DFT results

| formula | space group | case | theory | remark | result | experiment |
|---|---|---|---|---|---|---|
| NbP | I41md | (110) surface, 7.0 Å film | PBEsol | - | work function φ 3.99 eV | - |
| Ta$_{2}$O$_{5}$ | Pmmn, #59 | (010) slab, slab thickness = 6.5 Å | PBEsol | - | E$_{vac}$ − E$_{VBM}$ 5.64 eV | - |
| In4TeSeS2 | P3m1 | neutral Te vacancy, 32-atom cell, from the pure elements | MACE-MPA-0+D3(BJ) (machine-learned potential) | - | ΔE$_{f}$ 1.26 eV | - |
| Y$_{2}$CH$_{2}$ | P-3m1, #164 | - | PBE | doubtful: it includes the strain energy of another functional's geometry | E$_{form}$ -0.57 eV atom⁻¹ | - |
| Ga$_{3}$ScO$_{6}$ | R3, #146 | neutral $\mathrm{Ga_{Sc}}$ center, pure-element reservoirs, 40-atom supercell | PBE | - | ΔE$_{f}$ 4.15 eV | - |
| InRh$_{2}$LaSb | I4mm, #107 | (100) slab, slab thickness = 4.4 Å | PBEsol | - | work function φ 4.06 eV | - |
| α-Sn | - | (110) slab, H-capped slab of thickness 11.7 Å | PBE | doubtful: the gap is so narrow that the bands may be crossed or inverted | computed energy band gap 0.08 eV | bulk Sn (Fd-3m): band gap = 0 eV (at an unstated temperature) |
| Pt$_{2}$GeSi | P2$_{1}$/m, #11 | (010) slab, slab thickness = 3.6 Å | optB88-vdW | - | work function φ 5.03 eV | - |
| Cd$_{3}$SeS$_{2}$ | Cmc2$_{1}$, #36 | (110) slab, slab thickness = 18.8 Å | r2SCAN | - | computed direct gap E$_{g}$,dir 1.771 eV | - |
| LaY | P-6m2 | (11-20) surface, 8.9 Å film | LDA | - | surface energy σ 1.05 J/m^2 | - |
| CuO | P63mc | - | LDA | doubtful | E$_{form}$ -0.61 eV atom⁻¹ | CuO (C2/c): formation enthalpy = -38.5 kcal/mol, or -0.835 eV/atom (291 K) |
| Ba$_{2}$Se$_{3}$S | P1, #1 | - | PBE | - | E$_{form}$ -1.42 eV atom⁻¹ | - |
| SnGeO4 | Cmmm | (100) surface, 9.8 Å film | rigid-ion Morse (force field) | - | surface energy σ 2.15 J/m^2 | - |
| Ga$_{2}$Li$_{3}$ | R-3m, #166 | - | PBEsol | - | E$_{form}$ -0.32 eV atom⁻¹ | - |
| ilmenite BiNaO$_{3}$ | - | $\mathrm{Mg_{Na}}$ center, substitution level 1/6 | optB88-vdW | - | substitutional energy -2.54 eV | - |
| BaZnPF | P4/nmm | (100) surface, 8.3 Å film | PBE | - | E$_{vac}$ − E$_{VBM}$ 3.78 eV | - |
| Cd$_{2}$MgSeTe$_{2}$ | P3m1, #156 | (11-20) slab, slab thickness = 4.5 Å | HSE06@PBE | - | electron affinity χ 3.12 eV | - |
| rhombohedral Al$_{4}$C$_{3}$ | - | (11-20) slab, slab thickness = 8.4 Å | PBE | - | mean NN distance 1.967 Å; slab thickness d between the centres of the outermost atoms 6.904 Å; minimum interatomic distance 1.927 Å | - |
| monoclinic ZrO$_{2}$ | - | - | LDA | doubtful: it includes the strain energy of another functional's geometry | E$_{form}$ -3.88 eV atom⁻¹ | formation enthalpy = -263.1 kcal/mol (monoclinic, 298 K) |
| Au | - | (111)-cut slab, slab thickness of about 12 Å | AM05 | - | work function φ 5.27 eV | - |
| GaNi$_{6}$Si | P4/mmm, #123 | $\mathrm{Pt_{Ni}}$ center (next to 8 Ni and 4 Si), Pt doping level: 16.7% | PBEsol | doubtful: the k-mesh, or the interpolation on it, may be too coarse | spin polarization around the Fermi energy -15.40 %; total magnetic moment per cell 0.622 μ_B; largest on-site spin moment 0.133 μ_B | - |
| TaWSi4 | Cmmm | (010) surface, 16.0 Å film | PBEsol | - | mean NN distance 2.581 Å; slab thickness d between the centres of the outermost atoms 14.37 Å; minimum interatomic distance 2.534 Å | - |
| Si$_{3}$CGe$_{2}$ | P3m1, #156 | neutral $\mathrm{Si_{C}}$ center, calculated in a cell of 24 atoms | GFN1-xTB (tight binding) | - | density of states within about 0.4 eV of the Fermi energy 0.204 states/eV per atom | - |
| pyrite-type PtP$_{2}$ | Pa-3, #205 | (001) slab, slab thickness = 5.7 Å | HSE06 | - | computed direct gap E$_{g}$,dir 1.033 eV | - |